MnBi2S4 (C2/m), spins alternating (001) planes by DFT (r2SCAN) → largest on-site spin moment 4.417 μB, energy referenced to the solution from a ferromagnetic initial guess -1.81 meV per Mn atom
Sr2UCu2S5 (C2/m), +2% uniaxial strain along [001] by hybrid DFT (HSE06) → largest on-site spin moment 1.876 μB
Co2P2O7 (C2/m) by hybrid DFT (HSE06) → largest on-site spin moment 2.766 μB
CuP2CrSe6 (C2) by rev-vdW-DF2 → largest on-site spin moment 2.828 μB
Am2O2BrCl (P4mm), +3% biaxial strain in the (100) plane, other dimensions held by hybrid DFT (HSE06) → largest on-site spin moment 5.978 μB
V2MnBaK2O8 (P-3m1) by DFT (PBEsol) → largest on-site spin moment 3.956 μB
Rh4CoSi2 (R-3m), spins up-up-down by optB86b-vdW → largest on-site spin moment 1.634 μB
TlCrIO6 (C2), spins parallel by PBEsol+U → largest on-site spin moment 1.748 μB
langasite-type Sr3Fe3Si2NbO14, up-up-down spin configuration by DFT (LDA) (remark: doubtful: differences from other cells or methods may come from unequal k-meshes, smearings or other settings) → largest on-site spin moment 3.817 μB [observed: Sr3Fe3Si2NbO14 (P321): ordered moment = 3.87 μB (for Fe, 1.8 K, neutron powder diffraction)]
V2NiS4 (C2/m), lattice parameters set to NiAl2S4 values by hybrid DFT (HSE06) (remark: doubtful) → largest on-site spin moment 1.634 μB
La2CrCu3P4 (P-4m2) by LDA+SOC → largest on-site spin moment 3.167 μB, maximum absolute local orbital moment 0.014 μB
Ca2Ti2As2OCl2 (I4/mmm), -1.5% biaxial strain in the (001) plane by hybrid DFT (HSE06) → largest on-site spin moment 0.779 μB
Pb3NiEu (I4mm) by DFT (PBEsol) → largest on-site spin moment 6.607 μB
Na2ZnMnCl6 (R3), on the lattice of Na2CdMnCl6 by DFT (r2SCAN) → largest on-site spin moment 4.425 μB
CaCu3O4 (Cmmm), -1.5% uniaxial strain along [010], other dimensions held by r²SCAN+D3(BJ) → largest on-site spin moment 0.570 μB
alpha-Sr2VO4 (I4/mmm) by hybrid DFT (HSE06) → largest on-site spin moment 1.035 μB
Pr2Zr2O5S2 (I4/mmm) by PBEsol+SOC → largest on-site spin moment 1.857 μB, maximum absolute local orbital moment 1.886 μB
MoNbTi2Se8 (Cm) by HISS → largest on-site spin moment 1.528 μB
RuWO5 (C2/c) by hybrid DFT (HSE06) → largest on-site spin moment 0.002 μB
U3O8 (Cmmm), starting from the C222 structure by PBEsol+U+SOC → largest on-site spin moment 0.802 μB, maximum absolute local orbital moment 1.272 μB
H4NiO2F2 (C2/m) by BEEF-vdW → largest on-site spin moment 1.699 μB
MnBeTe2 (I-42d) by TASK (remark: not the ground state) → largest on-site spin moment 4.488 μB, directional harmonic mean hole mass ⟨1/mh*⟩⁻¹ 0.330 m_0
MnCu2GeS4 (I-42m) by optB86b-vdW → largest on-site spin moment 4.167 μB [observed: MnCu2GeS4 (Pmn21): ordered moment = 4.3 μB (for Mn, neutron diffraction)]
FeKO6Cl (P312), at 5 gigapascals by DFT (PBEsol) → largest on-site spin moment 1.514 μB
MnBr2 (P4/nbm) by B3LYP → largest on-site spin moment 4.538 μB [observed: MnBr2 (trigonal, P-3m1): ordered moment = 5 μB (for Mn, 1.35 K)]
VO2 (I41/a), on the lattice of NbO2 by BLYP → largest on-site spin moment 1.081 μB
ZnMn2TiO6 (R3) by r²SCANh → largest on-site spin moment 4.478 μB
VCsAs2O7 (C2) by DFT (r2SCAN) → largest on-site spin moment 1.854 μB
ErCsO2 (R-3m) by PBEsol+SOC → largest on-site spin moment 2.705 μB, maximum absolute local orbital moment 4.097 μB
Li2UBa2S5 (C2/m) by hybrid DFT (HSE06) → largest on-site spin moment 2.051 μB
RuLuBa2O6 (Fm-3m), starting from the P-1 structure by rSCAN (remark: not the ground state) → largest on-site spin moment 2.025 μB [observed: ordered moment = 2.06 μB (powder, for Ru, neutron diffraction)]
Cu2FeSiS4 (Pmn21), spins parallel by B1WC → largest on-site spin moment 3.341 μB [observed: Cu2FeSiS4 (Pmn21): ordered moment = 2.9 μB (for Fe, 2 K, neutron powder diffraction)]